Task: estimate the SCAN result for GaAlBP3 (Cm).
Answer: ΔH_f -0.4 eV atom⁻¹

Task: estimate the DFT-PBEsol result for rhombohedral SrPbCl6 (R-3).
Answer: elastic modulus C33 49.49 GPa, elastic modulus C44 5.82 GPa and Poisson's ratio (Hill) 0.224

Q: What does DFT-r2SCAN give for orthorhombic ordered Cd0.25Hg0.75Te (Pmn2_1)?
A: The longest Te bond length in the first coordination shell is 2.853 Å.

Q: What does DFT-r2SCAN give for rhombohedral Ti2Ta5 (R-3m) ([11-20] axis strained uniaxially by +2%)?
A: The c-axis lattice parameter is 19.86 Å, the D_calc is 13.27 g cm⁻³, the mean nearest-neighbor separation is 2.807 Å, the min. Ti–1NN distance is 2.785 Å, the longest Ti bond length in the first coordination shell is 2.902 Å and the avg. transverse strain ε_T is -0.744 %.

Task: estimate the DFT-PBEsol result for Sn3GeSe4 (R3m) (+1% uniaxial strain along [0001], other dimensions held).
Answer: elastic strain energy 0.406 meV/atom and uniaxial stress σ (positive in tension) 0.585 GPa

Task: estimate the DFT-PBEsol result for wolframite InTaO4 (P2/c) (under biaxial strain of +2% in the (010) plane) (remark: doubtful: two programs disagree under PBEsol).
Answer: imaginary part of the refractive index at 193 nm 1.534

Task: estimate the DD-r2SCANH result for C7H10O5 (P21) (at 1.5 GPa).
Answer: calculated lowest direct bandgap 8.961 eV

Task: estimate the DFT-PBEsol result for rhombohedral ErCuO3 (R-3c) (remark: not the ground state).
Answer: ΔH_f -1.9 eV atom⁻¹

Q: What does DFT-r2SCAN give for orthorhombic IrIn2 (Fddd) (under biaxial strain of -1.5% in the (001) plane)?
A: The calculated band gap is 0.0 eV.

Task: estimate the DFT-HSE06 result for orthorhombic PbCO3 (Pmmn) (under 4 GPa) (remark: doubtful).
Answer: hole effective mass (harmonic mean over directions) 2.510 m_e

Task: estimate the DFT-r2SCAN result for tetragonal CaTeO4 (I4_1/a).
Answer: ΔH_f -2.0 eV atom⁻¹

Q: What does DFT-r2SCAN give for Fe3Ge (Pm-3m) (+1% biaxial strain in the (001) plane)?
A: The mean atomic volume is 12 Å^3/atom.
In experiments on unstrained Fe3Ge (P63/mmc), the volume is 12.21 Å³/atom (diffraction).

Task: estimate the DFT (LDA) result for SnBr2 (Pnma).
Answer: mean atomic volume 29 Å^3/atom

Q: What does DFT-HSE06 give for monoclinic HfMnAu6 (C2/m) ([010] axis strained uniaxially by +2.4%)?
A: The magnetization M is 0.6 μB per atom.

Task: estimate the DFT-PBEsol result for trigonal ordered Sc0.5Ga0.5N (P3m1) (under 3 GPa).
Answer: volume strain ε_V -1.848 %

Q: What does DFT (LDA) give for monoclinic SnV2Te4 (C2/m)?
A: The density of states within about 0.2 eV of the Fermi energy is 0.579 states/eV per atom.

Q: What does WC give for tetragonal LiGaCl4 (I-4) (under 2 GPa)?
A: The calculated band gap is 4.4 eV.

Task: estimate the DFT-PBEsol result for hexagonal InGaSe3 (P6_3/mmc).
Answer: ΔH_f -0.4 eV atom⁻¹

Task: estimate the PET-OMAD-S (machine-learned potential) result for rhombohedral La4Sn3 (R-3) (lattice fixed to that of La4Zn3).
Answer: G_H 26.56 GPa, E_VRH 73.13 GPa, elastic modulus C11 159.5 GPa, elastic modulus C12 86.08 GPa, elastic modulus C13 59.55 GPa and elastic modulus C33 163.3 GPa

Task: estimate the GW (G0W0 from r2SCAN) result for ScInO3 (Pmn21).
Answer: calculated lowest direct bandgap 3.979 eV

Q: What does HSEsol give for β-Ga2Se3 (Cc) ([001] axis strained uniaxially by -2%)?
A: The calculated band gap is 2.0 eV.
In the lab, unstrained Ga2Se3 (Cc) shows a band gap of 2.28 eV (optical absorption edge).

Q: What does DFT-PBEsol give for tetragonal ZnAt2 (I-42d)?
A: The low-frequency dielectric constant is 8.

Q: What does PBEsol+SOC give for rhombohedral KSmS2 (R-3m)?
A: The density of states within about 0.2 eV of the Fermi energy is 1.947 states/eV per atom, the highest spin moment of any atom is 5.098 μB and the largest single-atom μ_orb (magnitude) is 2.006 μB.

Q: What does PBEsol0+SOC give for tetragonal Rb2TiWN4 (I-4) (lattice fixed to that of K2TiWN4)?
A: The calculated lowest direct bandgap is 3.753 eV, the elastic modulus C11 is 157.5 GPa, the elastic modulus C12 is 56.73 GPa, the elastic modulus C13 is 66.07 GPa, the elastic modulus C33 is 101.4 GPa and the elastic modulus C44 is -72.88 GPa.

Task: estimate the DFT-r2SCAN result for VPd7 (Fm-3m).
Answer: incompressibility 180 GPa

Task: estimate the DFT-PBEsol result for tetragonal YbTaO4 (I4_1/amd).
Answer: electron band mass 0.55 m_e

Task: estimate the HISS result for monoclinic CsIBr (Cm).
Answer: calculated band gap 2.3 eV

Q: What does MS-B86bl give for tetragonal Ni6CuAgGa4 (I4/mmm)?
A: The density of states within about 0.4 eV of the Fermi energy is 0.498 states/eV per atom.

Task: estimate the PET-OMat-S (machine-learned potential) result for hexagonal NbMo3Co3 (P-6m2) ([11-20] axis strained uniaxially by -0.75%).
Answer: mean atomic volume 14 Å^3/atom

Q: What does DFT-r2SCAN give for Ta7Co6 mu phase (under 6 GPa)?
A: The density of states within about 0.4 eV of the Fermi energy is 0.943 states/eV per atom.

Task: estimate the DFT-HSE06 result for orthorhombic BAl6P2As5 (Imm2) (under biaxial strain of +1% in the (001) plane, other dimensions fixed).
Answer: calculated band gap 1.5 eV

Task: estimate the DFT-r2SCAN result for rhombohedral ordered Cd0.6Zn0.4Se0.4Te0.6 (R3m).
Answer: mean atomic volume 30 Å^3/atom